Simulation summary

* AgF2H (#166), 4 GPa: GGA-PBEsol lowest optical phonon at the zone centre (negative if imaginary) 69.18 cm⁻¹, mean electronic relative permittivity 3.325, long-wavelength refractive index (mean over directions) 1.824
* MgScRhPt (#111): r²SCAN density of states within about 0.4 eV of the Fermi level 0.344 states/eV per atom
* Ga5PAs2Sb2 (#119): rSCAN hole mass (harmonic mean over directions) 0.087 m_e
* YAg (Cmcm): HSE12s bulk modulus 61 GPa; vs experimental value: YAg (Pm-3m): bulk modulus 70.1 GPa (single crystal, from measured single-crystal elastic constants)
* Al4As3Sb (#115): BEEF-vdW hole mass (harmonic mean over directions) 0.223 m_e
* Fe12Al3Ga (Imm2), spins ferromagnetic: r²SCAN net moment 1.77 μB/atom
* ZrTaSe2Te2 (#164), 2 GPa: r2SCAN+rVV10+SOC density of states within about 0.2 eV of the Fermi level 0.461 states/eV per atom
* MgLaAu2Zn2 (#12): GGA-PBEsol (remark: doubtful: it relaxed to a cell whose proportions differ from the given one's by over 8%) density of states within about 0.2 eV of the Fermi level 0.592 states/eV per atom, shear modulus (Hill average) 17.26 GPa, Young's modulus (Hill average) 48.54 GPa, elastic constant C11 151.8 GPa, elastic constant C12 85.77 GPa, elastic constant C13 57.02 GPa
* AlPSiS (#156): rev-vdW-DF2 volume 21.3 Å³/atom
* FeB-type TiB: r2SCAN+rVV10 volume 10.5 Å³/atom; vs experimental value: volume 10.67 Å³/atom (diffraction)
* Y2Au2In (#127): HSE density of states within about 0.2 eV of the Fermi level 0.509 states/eV per atom
* YScIn2N4 (#160): MACE-MPA-0 (machine-learned potential) volume 13.1 Å³/atom
* Ag2ZnIn2S5 (#8): r²SCAN volume 23.4 Å³/atom
* FePd2Pt5 (#139), 1.5 GPa: EAM (force field) volume 14.3 Å³/atom
* BaSr2Zn3O6 (C2): r2SCAN+rVV10 mean electron mass 0.38 m_e
* Hg3Be2Te5 (#166): PET-OMAD-S (machine-learned potential) energy of formation 0.00 eV/atom
* Ba2HfTaO6 (#123), +1% equibiaxial strain in (110): BEEF-vdW density of states within about 0.2 eV of the Fermi level 0.266 states/eV per atom, energy relative to the unstrained cell 2.752 meV/atom, mean in-plane stress, positive in tension 3.231 GPa
* Ni4CuIn5 (#156): r²SCAN density 8.557 g/cm³, mean distance to the nearest neighbour 2.592 Å, lattice constant a 3.151 Å, lattice constant c 19.68 Å, mean distance from the Ni site to its 12 nearest neighbours 2.878 Å
* Hf2Ni2AlAs (#122), uniaxially strained by -1% along [001]: MACE-MPA-0 (machine-learned potential) volume 16.9 Å³/atom
* Ca4TeSF4 (#65): B3PW91 calculated band gap 3.72 eV
* CaCuTe2 (#123): MACE-MPA-0 (machine-learned potential) elastic constant C44 4.65 GPa, Poisson's ratio (Hill average) 0.364
* MnSn2 (#123): TM (remark: not the ground state) volume 21.5 Å³/atom; vs experimental value: MnSn2 (I4/mcm): volume 19.94 Å³/atom (157 K, diffraction)
* RuTi2O6 (#149), +1.5% (0001) biaxial strain, out-of-plane dimension fixed: HSE net moment 0.22 μB/atom
* C14H12N2S4 (P-1), at 8 GPa: r2SCAN+D3(BJ) lowest optical phonon at the zone centre (negative if imaginary) 82.36 cm⁻¹